Computed values

CsAsSe2 (space group P21/c, no. 14) by r2SCAN => formation energy -0.8 eV per atom
ZrNbGe (space group Pnma, no. 62) by r2SCAN => formation energy -0.8 eV per atom
La27MnIr17 (space group P1, no. 1) by r2SCAN => formation energy -0.7 eV per atom
Tb3B2N4 (space group Immm, no. 71) by r2SCAN => formation energy -1.6 eV per atom
CdAlSbS (space group Pca21) by r²SCAN+rVV10 => formation energy -0.5 eV per atom
Zr9Ta9C14 (space group C2/m, no. 12), without spin polarization by r2SCAN => formation energy -0.9 eV per atom
Li3MgPt2 (space group Pmm2, no. 25) by r²SCAN+rVV10 => formation energy -0.5 eV per atom
BaPtAl6 (space group P4/mmm, no. 123) by r2SCAN => formation energy -0.5 eV per atom
B2 ScPd, without spin polarization by r2SCAN => formation energy -0.9 eV per atom [experimental value: ScPd (Pm-3m): formation enthalpy = -179 kJ/mol]
BaMg2Pt (space group Cmcm) by r²SCAN+rVV10 => formation energy -0.6 eV per atom
Li2BaMg2Si2 (space group R-3m, no. 166) by r²SCAN+rVV10 => formation energy -0.4 eV per atom
La4CoIn (space group C2/m, no. 12) by r²SCAN+rVV10 => formation energy -0.3 eV per atom